Compound; Space group; System; Functional; Remark; Result; measured
HgGa4Sb4Te; R3m; -; HSEsol; -; theoretical band gap 0.6 eV; -
AcHf2N3; P-3m1; -; Meep, on r²SCAN; -; "wire-grid extinction ratio at 365 nm 10.3 dB; wire-grid transmittance at 365 nm 75 %"; -
Bi3AsSe3; R3m; -; HSE06; -; magnetic moment 0.0 μB/atom; -
NaNi4P2; P4_2/mnm; -; r2SCAN; -; "resistivity at 300 K of a square wire 8 nm wide in r2SCAN, with any correction for spin-orbit coupling 25.2 μΩ cm; Drude lifetime of the electrons at 300 K in r2SCAN, with any correction for spin-orbit coupling 14.5 fs; phonon-limited resistivity at 77 K by Ziman's formula in r2SCAN, with any correction for spin-orbit coupling 2.78 μΩ cm; plasma energy in r2SCAN, with any correction for spin-orbit coupling 3.72 eV; rise of the phonon-limited resistivity with temperature at 300 K in r2SCAN, with any correction for spin-orbit coupling 0.389 % per K; ratio of the highest to the lowest resistivity by direction in r2SCAN, with any correction for spin-orbit coupling 1.81"; -
Ba2Ti6O11N2; Cm; gap: own, wavelength: 589, thickness: 500; r²SCAN with independent particles and r²SCANh's gap, at long wavelengths; -; "long-wave refractive index by independent particles 2.35; long-wave birefringence by independent particles 0.186"; -
PaV3O6; R3; -; Meep, on r²SCAN+U with the gap of HSE06; -; "wire-grid extinction ratio at 193 nm 24.5 dB; wire-grid transmittance at 193 nm 28 %"; -
VCo4Zn3; P4/mmm; double counting: fixed, bands: r2scan, kelvin: 600; r²SCAN+DMFT at 600 K with a fixed double counting; with mostly assumed scattering; "paramagnet's power factor at 600 K by DMFT 0.1 μW/(cm K²); paramagnet's electronic thermal conductivity at 600 K by DMFT 19.6 W/(m K)"; -
triclinic CuV2O6; -; -; r²SCAN+U+rVV10; -; "density 4.51 g/cm³; energy above competing phases -18 meV/atom"; -
BeAl2SiN4; Pc; temperature: 300, grain: 20; HSE06; -; "lattice thermal conductivity in its best direction at 300 K by the Boltzmann equation in HSE06 125.24 W/(m K); mean lattice thermal conductivity with one isotope of each element at 300 K by the Boltzmann equation in HSE06 117.63 W/(m K); share of the heat-carrying phonons' scattering that is by four-phonon collisions at 300 K by the Boltzmann equation in HSE06 1.5 %; free path beyond which half of the heat is carried at 300 K by the Boltzmann equation in HSE06 240.6 nm; lattice thermal conductivity along a at 300 K by the Boltzmann equation in HSE06 124.65 W/(m K); lattice thermal conductivity along b at 300 K by the Boltzmann equation in HSE06 104.01 W/(m K)"; -
CdZn4Se5; I-4; temperature: 900, bands: hse06, carriers: electrons, doping: 19; AMSET without the carriers' screening of phonons (r²SCAN's bands fitted to HSE06's, with spin-orbit coupling); -; Seebeck coefficient with 10¹⁹ electrons per cm³ at 900 K by AMSET -197 μV/K; -
BaAgSeF; P4/nmm; -; full matrix elements in PBEsol, on HSE06's bands; -; electron mobility from full matrix elements 64 cm²/(V s); -
SnW2O8; P2/c; (011) slab; r2SCAN; -; surface energy 0.5 J/m2; -
löllingite (FeAs2); -; -; DD-r²SCANH with spin-orbit coupling; -; excess of the least direct gap over the band gap by DD-r2SCANH 0.24 eV; -
Y2Ag3; I4/mmm; (112) slab; r2SCAN; -; surface energy 1.1 J/m2; -
Sr5Sn2As6; Pbam; temperature: 300, mass of: Sr, mass: 40.1; Boltzmann equation in r²SCAN+rVV10, with Sr's mass set to 40.1; -; "share of the lattice thermal conductivity that is tunnelling between modes at 300 K by the Boltzmann equation in r2SCAN, with one element's mass changed 9.25 %; share of the heat-carrying phonons' scattering that is by four-phonon collisions at 300 K by the Boltzmann equation in r2SCAN, with one element's mass changed 4.9 %; free path beyond which half of the heat is carried at 300 K by the Boltzmann equation in r2SCAN, with one element's mass changed 20.9 nm; lattice thermal conductivity along a at 300 K by the Boltzmann equation in r2SCAN, with one element's mass changed 1.53 W/(m K); lattice thermal conductivity along b at 300 K by the Boltzmann equation in r2SCAN, with one element's mass changed 1.48 W/(m K); lattice thermal conductivity along c at 300 K by the Boltzmann equation in r2SCAN, with one element's mass changed 3.41 W/(m K)"; -
monoclinic HfO2; -; -; r2SCAN; -; bulk modulus 206 GPa; bulk modulus 195 GPa (X-ray diffraction under pressure)
TaZn2; P6_3/mmc; (10-11) slab; r2SCAN; -; surface energy 2.3 J/m2; -
Ti4CuO2; Cmcm; -; r2SCAN; -; "resistivity at 300 K of a square wire 8 nm wide in r2SCAN, with any correction for spin-orbit coupling 65.1 μΩ cm; Drude lifetime of the electrons at 300 K in r2SCAN, with any correction for spin-orbit coupling 7.0 fs; phonon-limited resistivity at 77 K by Ziman's formula in r2SCAN, with any correction for spin-orbit coupling 9.35 μΩ cm; plasma energy in r2SCAN 3.07 eV; rise of the phonon-limited resistivity with temperature at 300 K in r2SCAN, with any correction for spin-orbit coupling 0.389 % per K; ratio of the highest to the lowest resistivity by direction in r2SCAN, with any correction for spin-orbit coupling 1.66"; -
Y2SbSe; Pmmn; -; r2SCAN; -; formation energy -1.7 eV/atom; -
GaSiTe3; P-31m; -; HSE06+D3; -; formation energy -0.2 eV/atom; -
Na3GeTe3; P2_1/c; (100) slab; r2SCAN; -; surface energy 0.2 J/m2; -
Lu2CoAl3; P6_3/mmc; -; r²SCAN, from the optical spectrum; -; plasma energy of the free electrons 2.41 eV; -
Cu2Zn3(PO4)4; P1; -; r²SCAN+U; -; "shear modulus 31 GPa; Young's modulus 79 GPa"; -
AlOF; Pnma; (110) surface; r²SCAN+rVV10; -; surface energy 1.4 J/m2; -